- ordered GaP0.4As0.4Sb0.2 (space group #8): PET-OMAD-S+D3(BJ) (machine-learned potential) average volume per atom 22 A^3/atom
- ordered Cd0.5Hg0.5O (space group #123): DFT (PBEsol) average volume per atom 14 A^3/atom; vs experiment: Cd0.5Hg0.5O (C2/m): volume = 15.04 Å³/atom (diffraction)
- Au2CuClBr2 (space group #156): PET-OMat-S (machine-learned potential) average volume per atom 22 A^3/atom
- 2H-Ag: DFT (r2SCAN) average volume per atom 17 A^3/atom; vs experiment: volume = 17.81 Å³/atom (diffraction)
- Nd2Ru3Fe3Si4 (space group #10): PET-OMat-S (machine-learned potential) average volume per atom 16 A^3/atom
- ScPb2TaO6 (space group Amm2): MACE-MPA-0 (machine-learned potential) average volume per atom 14 A^3/atom
- ordered CdS0.5Se0.5 (space group #156), uniaxial strain ∥ [0001]: +0.75%: PET-OMAD-S (machine-learned potential) average volume per atom 26 A^3/atom
- TiMo (space group #65), under 4 GPa pressure: DFT (PBE) average volume per atom 16 A^3/atom